DFT results

At the r2SCAN meta-GGA level, Ba2AuScO6 (space group R-3m, #166) shows a computed direct gap E_g^dir of 2.45 eV and a computed band gap in the presence of spin-orbit coupling of 2.42 eV.
At the HSE06 hybrid DFT level, C6H3Br3O2 (space group P212121) shows a computed direct gap E_g^dir of 4.20 eV and a computed band gap in the presence of spin-orbit coupling of 4.19 eV.
According to HSE06 hybrid DFT, chalcopyrite CdSnP2 has a computed direct gap E_g^dir of 1.20 eV, a computed band gap in the presence of spin-orbit coupling of 1.19 eV and a computed lowest direct energy gap with spin–orbit effects of 1.19 eV. As measured, it has a band gap of 1.17 eV (chalcopyrite) and a band gap of 1.17 eV.
According to HSE06 hybrid DFT, TiSnO4 (space group Cm) has a computed direct gap E_g^dir of 3.67 eV, a computed band gap in the presence of spin-orbit coupling of 3.67 eV and a computed lowest direct energy gap with spin–orbit effects of 3.67 eV.
At the HSE06 hybrid DFT level, C3H4BN2Cl3 (space group P-1) shows a computed direct gap E_g^dir of 5.80 eV and a computed band gap in the presence of spin-orbit coupling of 5.69 eV.
According to HSE06 hybrid DFT, tetragonal NaGdW2O8 (space group I-4, #82) has a computed direct gap E_g^dir of 5.50 eV and a computed band gap in the presence of spin-orbit coupling of 5.37 eV.
According to r2SCAN+rVV10, K2BaSnSb2 (space group Pmc2_1, #26) has a computed direct gap E_g^dir of 0.39 eV and a computed band gap in the presence of spin-orbit coupling of 0.22 eV.
According to GW (G₀W₀@HSE06), ScV2O6 (space group Cm) has a computed direct gap E_g^dir of 2.39 eV, a computed band gap in the presence of spin-orbit coupling of 2.27 eV, a magnitude of the valence-band-edge exchange splitting of 2.41 eV, an absolute energy difference between the majority- and minority-spin CBMs of 0.00 eV, a renormalisation factor Z at the valence-band maximum of 0.74 and a Z_CBM of 0.74.
According to GW (G₀W₀@r2SCAN), CaVO2 (space group R-3m, #166) has a computed direct gap E_g^dir of 2.91 eV, a computed band gap in the presence of spin-orbit coupling of 2.87 eV, a renormalisation factor Z at the valence-band maximum of 0.67 and a Z_CBM of 0.79.
According to r2SCAN+U, Ca2TaMoO6 (space group P2_1/c, #14) has a computed direct gap E_g^dir of 2.74 eV and a computed band gap in the presence of spin-orbit coupling of 2.50 eV.
At the HSE06 hybrid DFT level, Hg3ZnTe4 (space group I-42m, #121) shows a computed direct gap E_g^dir of 0.47 eV, a computed band gap in the presence of spin-orbit coupling of 0.17 eV and a computed lowest direct energy gap with spin–orbit effects of 0.17 eV.
At the HSE06 hybrid DFT level, Fr2OsCl6 (space group Fm-3m, #225) shows a computed direct gap E_g^dir of 1.60 eV.
At the HSE06 hybrid DFT level, LiLaPu2N4 (space group Cmcm, #63) shows a computed direct gap E_g^dir of 0.29 eV.
According to HSE06 hybrid DFT, Ag2SnSe3 (space group Fdd2) has a computed direct gap E_g^dir of 1.14 eV, a computed band gap in the presence of spin-orbit coupling of 0.88 eV and a computed lowest direct energy gap with spin–orbit effects of 1.13 eV. Experiment gives Ag2SnSe3 (phase not stated) a band gap of 0.81 eV (293 K, photoelectric gap, photoconductivity).
At the HSE06 hybrid DFT level, Na2Ge2S5 (space group Cmcm, #63) shows a computed direct gap E_g^dir of 3.80 eV and a computed band gap in the presence of spin-orbit coupling of 3.75 eV.
According to HSE06 hybrid DFT, Tl6OSe2 (space group C2/m, #12) has a computed direct gap E_g^dir of 0.64 eV and a computed band gap in the presence of spin-orbit coupling of 0.00 eV.